Calculated properties

## tetragonal CuTlSeS [P-4]
DFT (r2SCAN) results
atomic volume: 24 Å³/atom

## tetragonal ordered Ta0.5Nb0.5Co2Mo [P-4m2]
DFT-PBEsol results
atomic volume: 13 Å³/atom

## cubic Zr [Fm-3m]
hybrid DFT (HSE06) results
atomic volume: 23 Å³/atom
measured: Zr (Im-3m): volume = 23.72 Å³/atom (diffraction)

## rhombohedral SrCa3MgIn3 [R-3m], R-3m order with 50% unlike pairs
DFT (r2SCAN) results
atomic volume: 30 Å³/atom

## orthorhombic PdSn3 [Pmmn], +0.5% biaxial strain in the (001) plane
DFT-PBEsol results
atomic volume: 23 Å³/atom
measured: unstrained PdSn3 (Cmce): volume = 22.60 Å³/atom (diffraction)

## orthorhombic ordered Sc0.6In0.2Ga0.2N [Imm2], -4.5% biaxial strain in the (001) plane
MACE-MPA-0 (machine-learned potential) results
atomic volume: 11 Å³/atom

## hexagonal Ba3RhC3N3 [P63/m]
DFT-PBEsol results
atomic volume: 21 Å³/atom

## TiNi2Al5 [I4/mmm]
hybrid DFT (HSE06) results
atomic volume: 14 Å³/atom

## ZrSiO4 [I41/amd], +2% biaxial strain in the (110) plane
rigid-ion Morse (force field) results
atomic volume: 11 Å³/atom
measured: unstrained ZrSiO4 (I41/amd): volume = 10.94 Å³/atom (diffraction)

## orthorhombic In4NSb3 [Pmm2]
BEEF-vdW results
atomic volume: 31 Å³/atom

## trigonal TaPt2S2Se4 [P3m1]
r²SCAN+rVV10 results
atomic volume: 21 Å³/atom

## tetragonal NiZrGeAs [P4/nmm], at 2 GPa
DFT-PBEsol results
atomic volume: 16 Å³/atom